Cu₂ZnSiS₂Se₂ in Fmm2, no. 42 (at 12 GPa) was studied in hybrid DFT (HSE06), where its computed minimum direct energy gap equals 2.527 eV and its reciprocal of the direction-averaged inverse hole effective mass equals 0.456 m0.
Within Stillinger-Weber (force field), Cd₅HgSe₄Te₂ in P3m1, no. 156 is found to have a mean atomic volume of 29.8 Å³ per atom.
Sn₃CuNi₂ in R3̄c, no. 167 was studied in DFT (PBEsol), where its bulk modulus B equals 118 GPa.
Mg₃Sc₂O₆ in R3m, no. 160 was studied in LMBJ, where its computed energy band gap equals 4.16 eV.
Sc₂Ti₂O₇ in Fd3̄m, no. 227 was studied in CHGNet 0.3.0 (machine-learned potential), where its modulus of rigidity (Hill average) equals 67.51 GPa, its VRH-averaged elastic modulus E equals 179.9 GPa, its elastic constant C11 equals 322.2 GPa, its elastic constant C12 equals 106.8 GPa, its elastic constant C44 equals 48.92 GPa and its Poisson's ratio (Hill) equals 0.332.
In experiments on Sr2VO4 (I4/mmm), the volume is 13.22 Å³/atom (diffraction). Within MACE-MPA-0 (machine-learned potential), α-Sr₂VO₄ in I4/mmm, no. 139 is found to have a mean atomic volume of 13.7 Å³ per atom.
Nb₄Ni₃Rh in Pmmm, no. 47 was studied in SCAN+rVV10, where its DOS within ~0.2 eV of E_F equals 0.842 states/eV per atom.
Within DFT (r2SCAN), Ge5Si5C2 in Cm (+2.4% uniaxial strain along [010]) is found to have a DOS within ~0.4 eV of E_F of 0.102 states/eV per atom, a strain-induced change in total energy of 4.621 meV/atom and a uniaxial normal stress (compression negative) of 3.576 GPa.
LaPt5 in P6/mmm was studied in DFT (r2SCAN), where its DOS within ~0.2 eV of E_F equals 0.693 states/eV per atom.
Within MACE-MPA-0 (machine-learned potential), RbMg₄P₃ in R3̄m, no. 166 is found to have a bulk modulus B of 45 GPa.
Within hybrid DFT (HSE06), CuGe₂As₃ in Imm2, no. 44 is found to have an E_form of -0.08 eV per atom.
Pd₄CdO₈ in R3̄m, no. 166 was studied in DFT (PBEsol), where its mean atomic volume equals 13.7 Å³ per atom.